Computed values

GGA-PBE predicts that orthorhombic Ga₂Mn₂Ca₃ (Pbcm, orthorhombic) has a volume of 23.8 Å^3/atom.

GGA-PBEsol predicts that monoclinic AlB₆N₄As₃ (Cm, monoclinic) has a volume of 9.4 Å^3/atom.

LDA predicts that HfZrO4 (P-4m2) (+2.4% biaxial strain in the (001) plane) has a volume of 11.1 Å^3/atom.

GGA-PBEsol predicts that cubic MnTe (Fm3̄m, cubic) (remark: not the ground state) has a volume of 21.8 Å^3/atom. Measurements on MnTe (P63/mmc) find a volume of 25.25 Å³/atom (diffraction).

vdW-DF predicts that cubic TaCdO₃ (Pm3̄m, cubic) has a volume of 13.3 Å^3/atom.

GGA-PBE predicts that Sn2SSe (R-3m) (-1.5% biaxial strain in the (11-20) plane) has a volume of 25.8 Å^3/atom.

GGA-PBE gives tetragonal CrTiCa₂O₆ (P4/mmm, tetragonal) a volume of 11.3 Å^3/atom.

vdW-DF-cx+U gives monoclinic VCl₂ (C2/m, monoclinic) a volume of 22.0 Å^3/atom.

GGA-PBE gives rhombohedral Cd₅STe₄ (R3m, rhombohedral) a volume of 34.1 Å^3/atom.

PBE+D3(BJ) predicts that hexagonal ReMo₂NbS₈ (P6̄m2, hexagonal) (under biaxial strain of -1% in the (0001) plane) has a volume of 17.3 Å^3/atom.

GGA-PBE predicts that AlAs (uniaxial strain ε = +1.5% along [001]) has a volume of 23.7 Å^3/atom. In the lab, unstrained AlAs (F-43m) shows a volume of 22.67 Å³/atom (diffraction).

GGA-PBE gives TaSi2C3 (P3m1) (+1% biaxial strain in the (11-20) plane) a volume of 12.0 Å^3/atom.

GGA-PBE predicts that trigonal Zn₂HgCdS₄ (P3m1, trigonal) (under biaxial strain of -1% in the (0001) plane) has a volume of 23.0 Å^3/atom.

GGA-PBEsol predicts that rhombohedral GaAl₂YO₆ (R3, rhombohedral) has a volume of 10.0 Å^3/atom.

GGA-PBEsol predicts that orthorhombic CaF₂ (Pnnm, orthorhombic) has a volume of 15.7 Å^3/atom. Measurements on CaF2 (Fm-3m) find a volume of 13.58 Å³/atom (diffraction).

GGA-PBE gives tetragonal NbRb₃S₄ (I4̄2m, tetragonal) a volume of 41.3 Å^3/atom.